Computed values

Compound & Symmetry & Functional & Result & lab value \\
\hline
EuB6 & Pm-3m & vdW-DF3-opt2 & lattice constant a 4.135 Å & a = 4.17 Å (cubic) \\
mercuric telluride & F-43m, no. 216 & SCAN & TO phonon at Γ 89.3 cm⁻¹ & zone-centre TO phonon 14.63 meV (zinc blende, 290 K, neutron scattering) \\
Ba4Ru3O10 & Cmce & revTPSS & spin moment of Ru 0.85 μB & ordered moment 1 μB (for Ru, roughly, the largest, on the Ru at the trimers' ends) \\
lanthanum copper oxysulfide & P4/nmm, no. 129 & vdW-DF-cx & formation energy -2.15 eV/atom & - \\